DFT results

LDA predicts that ordered In0.5Ga0.5Te (P-6m2, no. 187) has an average volume per atom of 31 A^3/atom. PET-OMAD-S (machine-learned potential) predicts that polar orthorhombic HfO2 (Pca21, no. 29) (+1.5% biaxial strain in the (001) plane) has an average volume per atom of 11 A^3/atom. When unstrained HfO2 (P21/c) is measured, the volume is 11.53 Å³/atom (diffraction). PBE+D3(BJ) gives ordered Mo0.25W0.75S2 (Imm2, no. 44) (+0.8% biaxial strain in the (001) plane) an average volume per atom of 18 A^3/atom. GFN1-xTB (tight binding) gives ordered AlP0.5As0.5 (R3m, no. 160) (+0.75% biaxial strain in the (0001) plane) an average volume per atom of 22 A^3/atom. PET-MAD-S 1.6 (machine-learned potential) gives CaMgGe2Si2 (R3m, no. 160) an average volume per atom of 21 A^3/atom. WC predicts that KGaHg2 (F-43m, no. 216) has an average volume per atom of 25 A^3/atom. PW91 predicts that fcc Co has an average volume per atom of 11 A^3/atom. In the lab, it shows a volume of 11.17 Å³/atom (diffraction). MACE-MPA-0 (machine-learned potential) gives AgCu4NiSn2 (Pm, no. 6) (+0.8% biaxial strain in the (010) plane) an average volume per atom of 15 A^3/atom. LDA predicts that 1T-PtS2 has an average volume per atom of 17 A^3/atom. When it is measured, the volume is 18.26 Å³/atom (diffraction). EAM (force field) gives AuAg3 (Cmmm, no. 65) an average volume per atom of 17 A^3/atom. PBEsol predicts that BiSb3Se2Te4 (Cm, no. 8) (-1.6% biaxial strain in the (001) plane) has an average volume per atom of 30 A^3/atom. PET-OMat-S (machine-learned potential) predicts that Nb3AsP2 (C2, no. 5) has an average volume per atom of 17 A^3/atom.